Computed values

Y3TlZnP4 in P-43m | PET-OMAD-S (machine-learned potential) | shear modulus (VRH average): 8.60 GPa | isotropic Young's modulus in the Voigt–Reuss–Hill (VRH) scheme: 24.17 GPa | C11: 63.91 GPa | C12: 32.15 GPa | C44: 5.56 GPa
Cd2SeTe in P3m1 | DFT (LDA) | shear modulus (VRH average): 13.75 GPa | isotropic Young's modulus in the Voigt–Reuss–Hill (VRH) scheme: 37.98 GPa | relative energy E_rel (reference: P-4m2 structure): 6.37 meV per atom
CHf3N4Zr2 in Immm | MACE-MPA-0 (machine-learned potential) | shear modulus (VRH average): 157.9 GPa | isotropic Young's modulus in the Voigt–Reuss–Hill (VRH) scheme: 398.2 GPa | Poisson's ratio from the Hill-averaged bulk and shear moduli: 0.261 | longitudinal wave speed c_L in a polycrystal: 6.698 km/s | shear sound speed (polycrystalline): 3.808 km/s | Θ_D (elastic): 550.7 K
N8TaV7 in Fmm2 | PET-OMat-S (machine-learned potential) | shear modulus (VRH average): 248.8 GPa | isotropic Young's modulus in the Voigt–Reuss–Hill (VRH) scheme: 602.7 GPa
ordered BiTeCl0.5I0.5 in P3m1 | PBE+D3(BJ) | shear modulus (VRH average): 12.32 GPa | isotropic Young's modulus in the Voigt–Reuss–Hill (VRH) scheme: 31.24 GPa | C11: 47.29 GPa | C12: 17.69 GPa | C13: 13.79 GPa
Cd2Hg3S3Se2 in R3m | Stillinger-Weber (force field) | shear modulus (VRH average): 27.53 GPa | isotropic Young's modulus in the Voigt–Reuss–Hill (VRH) scheme: 71.53 GPa | C11: 97.63 GPa | C12: 41.04 GPa | C13: 38.40 GPa | C33: 104.0 GPa
BiO6PbSb in P312 | MACE-MPA-0 (machine-learned potential) | shear modulus (VRH average): 36.86 GPa | isotropic Young's modulus in the Voigt–Reuss–Hill (VRH) scheme: 95.83 GPa | C11: 183.7 GPa | C12: 96.93 GPa | C13: 45.91 GPa | C33: 75.73 GPa
trigonal Se in P3121 | PBE+D3(BJ) (remark: doubtful: it relaxed to a cell whose proportions differ from the given one's by over 8%) | shear modulus (VRH average): 19.42 GPa | isotropic Young's modulus in the Voigt–Reuss–Hill (VRH) scheme: 47.39 GPa | C11: 36.84 GPa | C12: 9.61 GPa | C13: 27.29 GPa [lab value: shear modulus = 6.6 GPa (trigonal gray, polycrystal), Young's modulus = 23.4 GPa (hexagonal, isotropic average of single-crystal elastic constants, ultrasonics), C11 = 18.6 GPa (trigonal, single crystal, 298 K), C12 = 6.6 GPa (single crystal), C13 = 20.2 GPa (at room temperature, on a single crystal)]
O3SbTl in R-3 | PET-OMAD-S (machine-learned potential) (remark: doubtful: it relaxed to a cell whose proportions differ from the given one's by over 8%) | shear modulus (VRH average): 10.30 GPa | isotropic Young's modulus in the Voigt–Reuss–Hill (VRH) scheme: 26.31 GPa | C11: 103.8 GPa | C12: 44.89 GPa | C13: 2.24 GPa | C33: 4.98 GPa
Al2BGa2P5 in R3m | GFN1-xTB (tight binding) | shear modulus (VRH average): 38.70 GPa | isotropic Young's modulus in the Voigt–Reuss–Hill (VRH) scheme: 100.1 GPa | C11: 130.7 GPa | C12: 61.59 GPa | C13: 44.34 GPa | C33: 165.1 GPa
ordered NaTa0.5Nb0.5As2 in C2/m | PET-OMat-S (machine-learned potential) (remark: doubtful: it relaxed to a cell whose proportions differ from the given one's by over 8%) | shear modulus (VRH average): 16.77 GPa | isotropic Young's modulus in the Voigt–Reuss–Hill (VRH) scheme: 44.74 GPa
Br3Cl3CsPtRb in R3m | DFT-r2SCAN | shear modulus (VRH average): 7.39 GPa | isotropic Young's modulus in the Voigt–Reuss–Hill (VRH) scheme: 18.57 GPa | C11: 23.85 GPa | C12: 8.05 GPa | C13: 6.59 GPa
Al6AsP2Sb3 in Pmm2 | PET-OMAD-S (machine-learned potential) | shear modulus (VRH average): 31.92 GPa | isotropic Young's modulus in the Voigt–Reuss–Hill (VRH) scheme: 81.83 GPa | Poisson's ratio from the Hill-averaged bulk and shear moduli: 0.282 | empirically predicted hardness H_V: 4.820 GPa | longitudinal wave speed c_L in a polycrystal: 5.337 km/s | shear sound speed (polycrystalline): 2.941 km/s
ordered AlP0.5As0.5 in R3m | GFN1-xTB (tight binding) | shear modulus (VRH average): 32.63 GPa | isotropic Young's modulus in the Voigt–Reuss–Hill (VRH) scheme: 84.45 GPa | C11: 120.0 GPa | C12: 46.64 GPa | C13: 38.24 GPa | C33: 128.7 GPa
ordered Ca0.5Sr0.5NbO3 in P4/mmm | SevenNet-0 (machine-learned potential) | shear modulus (VRH average): 62.39 GPa | isotropic Young's modulus in the Voigt–Reuss–Hill (VRH) scheme: 167.6 GPa | C11: 331.6 GPa | C12: 101.3 GPa | C13: 101.3 GPa | C33: 336.1 GPa
AlCu3Zn2 in P4/mmm | PET-OMat-S (machine-learned potential) | shear modulus (VRH average): 36.01 GPa | isotropic Young's modulus in the Voigt–Reuss–Hill (VRH) scheme: 97.99 GPa | C11: 126.0 GPa | C12: 114.0 GPa | C13: 110.5 GPa | C33: 133.9 GPa